First-principles data

1. Zr4S5Se3 (#8): revPBE (remark: doubtful: so small a gap may close between the k-points) calculated band gap 0.0 eV
2. GeO2 (P6222), on the lattice of TiO2: HSE06 hybrid DFT calculated band gap 3.2 eV; vs experiment: unstrained GeO2 (rutile, P42/mnm): band gap = 4.68 eV
3. Sc2AlN3 (#139), uniaxial ε_[110] = +3%, ε⊥ = 0: r²SCAN0 calculated band gap 2.4 eV
4. Sr3P4 (Fdd2), +3% uniaxial strain along [001]: DFT (PBE) calculated band gap 0.9 eV
5. Ca2Zn3O5 (#160): LAK calculated band gap 1.9 eV
6. LuGe2TaO6 (#123): DFT (PBE) calculated band gap 0.2 eV
7. BiSbSeTe2, two-dimensional crystal, uniaxial strain of +0.8% in the sheet plane, transverse to the shortest primitive vector: HSE06@PBE (remark: doubtful: the k-points may have missed a band edge, or a crossing of bands) calculated band gap 1.1 eV
8. wurtzite BeO (P63mc): HSE06@PBE calculated band gap 9.3 eV; vs experiment: band gap = 10.59 eV (ground-state structure, not zinc-blende; at Γ)
9. Mg2OsH6 (#225): HSE06@PBE calculated band gap 4.6 eV
10. Ga2NAs (#6): PBEsol+D3(BJ) calculated band gap 0.0 eV
11. KNa4AgSb2 (#166): HSE03 calculated band gap 0.9 eV
12. SnSbF (#187): optB88-vdW calculated band gap 0.0 eV
13. β-Sb2Te3 (C2/m), at 4 GPa: PBE0 calculated band gap 0.0 eV; vs experiment: Sb2Te3 (tetradymite, R-3m) at ambient pressure: band gap = 0.3 eV (298 K)
14. Nb2SnO6 (#164): GW (G0W0@PBE) calculated band gap 2.0 eV; vs experiment: Nb2SnO6 (C2/c): optical gap = 2.33 eV (roughly, with about 2.45 eV in most powders from a flux, at an unstated temperature, by diffuse reflectance)
15. ZnGeSi2N4 (#82), uniaxial ε_[001] = -3%, ε⊥ = 0: optB88-vdW calculated band gap 0.0 eV
16. CdMnSe2 (#141): DFT (PBEsol) calculated band gap 0.0 eV